Simulation summary

PtTe2 (No. 164) by rev-vdW-DF2 (remark: without LO-TO splitting) => ω_max(Γ) 165 1/cm
RuPd2Co3Si3 (Amm2) by GGA-PBEsol => distance from ruthenium to the furthest atom in its first coordination sphere 3.050 Å
Si4CGe3 (No. 38) by GFN1-xTB (tight binding) => volume 19.7 Å^3/atom
Ga4As (No. 215), at the lattice parameters of Ga4P by rev-vdW-DF2 => density of states within about 0.2 eV of the Fermi energy 0.365 states/eV per atom
HfGe2SiO8 (No. 65) by GGA-PBEsol => a-axis length 6.223 Å, lattice constant b 6.394 Å, c 5.880 Å, mass density 6.811 g/cm³, avg. NN distance rNN 1.864 Å, minimum first-shell coordination distance d_min of Hf 2.036 Å
K2SeBr6 (No. 225), 3 GPa by HSE06@PBE => calculated Eg^dir 2.828 eV
Cd4Hg4S7Se (No. 6) by Stillinger-Weber (force field) => compression modulus 63 GPa
B3InN2As2 (No. 156) by r2SCAN meta-GGA => density of states within about 0.2 eV of the Fermi energy 0.052 states/eV per atom
PbSiGe2 (No. 156), +0.75% equibiaxial strain in (0001) by r2SCAN meta-GGA => Fermi-level density of states 0.194 states/eV per atom
Sr2HfSnO6 (No. 225) by GGA-PBEsol => mass density 6.942 g/cm³, avg. NN distance rNN 2.207 Å, a-axis length 8.163 Å, mean distance d_avg of the 6 nearest atoms from the Hf site 2.044 Å
GeSi5C2 (No. 160) by GGA-PBE => volume 15.1 Å^3/atom
Zn2SSe (P-4m2) by GGA-PBE => formation energy -0.75 eV/atom
Ru2IrCo (No. 156) by MACE-MPA-0 (machine-learned potential) => compression modulus 310 GPa
NiCu2Sn (Pmmn) by GGA-PBEsol => formation energy -0.09 eV/atom; vs expt.: NiCu2Sn (alloy, Fm-3m): formation enthalpy -56.39 kJ/mol (298 K, tin solution drop calorimetry)
RuCuAl2 (No. 123), -1% equibiaxial strain in (100) by GGA-PBE => lowest optical phonon frequency at Γ (imaginary shown as negative) 138.6 1/cm
ZrTi2VSi4 (No. 47) by DFT-LDA => density of states within about 0.2 eV of the Fermi energy 0.593 states/eV per atom